Simulation summary

MoTa<sub>5</sub> (space group Cmmm, No. 65) by EAM (force field) => G<sub>VRH</sub> 73.85 GPa, Young's modulus E in the Hill approximation 197.5 GPa, Poisson's ratio (Hill) 0.337, longitudinal wave velocity of the polycrystalline aggregate 4.366 km s⁻¹, shear sound speed (polycrystalline) 2.164 km s⁻¹, Debye temperature (elastic) 278.2 K
ZrIr2Ni (space group P4/mmm) by DFT-PBEsol (remark: without LO-TO splitting) => highest optical phonon frequency at Γ 229 cm-1
Ge<sub>2</sub>Si<sub>2</sub>C (space group R3m, No. 160), -1.2% equibiaxial strain in (0001) by SCAN => density of states within about 0.2 eV of the Fermi energy 0.122 states/eV per atom
AlBiF<sub>6</sub> (space group R-3, No. 148), at a pressure of 4 GPa by vdW-DF3-opt2 => theoretical E<sub>gap</sub> 5.32 eV
perovskite MgKF<sub>3</sub>, strained +3.38% in shear between [001] and [110] by DFT (LDA) => E(ε) − E(0) 2.113 meV per atom, shearing stress 1.658 GPa
PbO (space group P213), on the lattice of SnO by hybrid DFT (HSE06) => theoretical E<sub>gap</sub> 2.94 eV [experiment: unstrained PbO (tetragonal alpha-PbO, P4/nmm): band gap 1.9 eV (optical measurement)]
CuAgCl<sub>6</sub> (space group R-3, No. 148) by HISS (remark: doubtful: a missing or small moment may come from starting with too little spin, or none) => frequency of the lowest Γ-point optical mode (negative values denote imaginary frequencies) -232.4 cm-1
Mo<sub>2</sub>NbW<sub>6</sub>Ta<sub>3</sub> (space group Immm, No. 71) by hybrid DFT (HSE06) => ΔE<sub>f</sub> -0.11 eV per atom
Pt<sub>3</sub>Mo (space group P6<sub>3</sub>/mmc, No. 194) by rSCAN => density of states within about 0.4 eV of the Fermi energy 0.743 states/eV per atom
LaTi2Ga2 (space group I4/mmm) by DFT (r2SCAN) => density of states within about 0.2 eV of the Fermi energy 0.795 states/eV per atom, electron spin polarization in an energy window around E<sub>F</sub> 7.83 %, highest spin magnetic moment among all atomic sites 0.969 μB, direction-averaged Drude plasma frequency 3.648 eV, ab-plane unscreened plasma frequency 3.240 eV, Drude ħω_p (c-axis component) 4.350 eV
TiO<sub>2</sub>(B) (space group C2/m, No. 12) by PET-MAD-S 1.6 (machine-learned potential) => volume 11.9 Å^3/atom [experiment: TiO2 (P42/mnm): volume 10.41 Å³/atom (diffraction)]
Zn5S3SeTe (space group R3m), +1.5% biaxial strain in the (10-10) plane by DFT-PBEsol => E(ε) − E(0) 3.618 meV per atom, mean in-plane normal stress in the tension-positive convention 1.763 GPa
TlKRb<sub>2</sub>Cl<sub>4</sub> (space group P2/m, No. 10) by DFT (r2SCAN) => volume 34.2 Å^3/atom
SnCd<sub>2</sub>SiSb<sub>4</sub> (space group I-42m, No. 121) by DFT (r2SCAN) => density of states within about 0.2 eV of the Fermi energy 0.097 states/eV per atom
Cu2HgBr2I2 (space group P1) by DFT-PBEsol (remark: without LO-TO splitting) => highest optical phonon frequency at Γ 166 cm-1
Li4Ag4Se3S (space group Cm) by vdW-DF-C09 => volume 19.4 Å^3/atom
C54 TiGe<sub>2</sub> by DFT (r2SCAN) => volume 15.8 Å^3/atom [experiment: volume 15.97 Å³/atom (diffraction)]
AgAuLiLa (space group R3m, No. 160) by HSE03 => theoretical E<sub>gap</sub> 0.00 eV
Al<sub>5</sub>P<sub>4</sub>As (space group I-4m2, No. 119), uniaxially strained by -2.4% along [100] by DFT-PBEsol => theoretical direct gap E<sub>g</sub>,dir 1.350 eV
ZnP<sub>2</sub> (space group P6<sub>3</sub>/mmc, No. 194), fixed HgP<sub>2</sub> cell by optB88-vdW => theoretical E<sub>gap</sub> 0.00 eV [experiment: unstrained ZnP2 (β, monoclinic): band gap 1.6 eV (single crystal, exciton series limit, exciton absorption series)]
HfSi<sub>2</sub>O<sub>6</sub> (space group Cm, No. 8) by DFT-PBEsol => bulk modulus 191 GPa
TiTaGe (space group P-62m, No. 189) by DFT (r2SCAN) (remark: doubtful: the average over energy may be far from the value at the Fermi level itself, and can even change the other way) => density of states within about 0.2 eV of the Fermi energy 0.706 states/eV per atom
Ga<sub>2</sub>PdY<sub>3</sub> (space group P4/mmm, No. 123) by mBEEF => volume 22.4 Å^3/atom
Mg<sub>4</sub>SSe<sub>2</sub>Te (space group P-4m2, No. 115), +1.6% uniaxial deformation along [110], cell otherwise fixed by DFT-PBEsol => ε(0) 7.6